crystal & symmetry & system & method & result & expt. \\
\hline
ordered Hg0.5Zn0.5Te & No. 115 & uniaxial strain ε = -1.5% along [001] & DFT-PBE & frequency of the lowest Γ-point optical mode (negative values denote imaginary frequencies) 29.19 1/cm & - \\
CuAu-ordered In0.5Ga0.5P & - & - & DFT-PBE & average volume per atom 23.5 Å³/atom & - \\
Pr2CuS4 & No. 139 & at 2 GPa & DFT-PBEsol & electronic DOS in a window of about ±0.2 eV centered on the Fermi energy 2.359 states/eV per atom; degree of spin polarisation around E_F 95.49 %; max. atomic spin moment m_s 1.883 Bohr magnetons & - \\
ellisite (Tl3AsS3) & - & - & DFT-r2SCAN & unit-cell edge length a 9.700 Å; length of lattice vector c 7.108 Å; density ρ 6.745 g/cm^3; average nearest-neighbour interatomic distance 2.596 Å & a = 9.571, c = 6.989 Å (ellisite, hexagonal axes, X-ray diffraction), density 7.18 g/cm³ (ellisite, calculated from X-ray cell) \\
Cd3Be2S5 & No. 160 & - & DFT-PBE & enthalpy of formation -0.67 eV atom⁻¹ & - \\
CsGaF4 & No. 119 & - & revPBE & calculated E_g^dir 5.408 eV & - \\
NaAu2Cu2P4 & No. 164 & - & PET-OMat-S (machine-learned potential) & frequency of the lowest Γ-point optical mode (negative values denote imaginary frequencies) 18.57 1/cm & - \\
ilmenite CdTiO3 & R-3 & +2% biaxial strain in the (0001) plane & MACE-MPA-0 (machine-learned potential) & average volume per atom 12.5 Å³/atom & unstrained CdTiO3 (R-3): volume 11.85 Å³/atom (diffraction) \\